First-principles data

[HSE06] D0a Ni3Nb, uniaxial strain ε = -2% along [100]: mean atomic volume = 11.8 Å^3/atom [lab value: unstrained Ni3Nb (Pmmn): volume 12.44 Å³/atom (diffraction)]
[r2SCAN+rVV10] Sn2HfS3Se3 (#146): length of lattice vector a = 6.483 Å, unit cell dimension c = 18.39 Å, density = 5.574 g cm⁻³, average nearest-neighbor distance = 2.585 Å